Compound  Space group  Case  Method  Theoretical E$_{gap}$ [eV]  lab value
auricupride (AuCu$_3$)  -  (111) slab, t$_{film}$ = 6.4 Å  r²SCAN  0.00  bulk AuCu3 (Pm-3m): band gap 0 eV (a metal, no gap)
BaCaHfO$_6$Ti  I$\bar{4}$  -  HSE06  4.38  -
CSZr$_2$ MAX phase (11$\bar{2}$0) surface  P6$_3$/mmc  t$_{film}$ = 5.1 Å  GGA-PBE  0.00  bulk CSZr2 (211 MAX phase, hexagonal, P63/mmc): band gap 0 eV (metallic, no gap)
C$_3$TaTi$_2$  Immm  -  GGA-PBE  0.00  -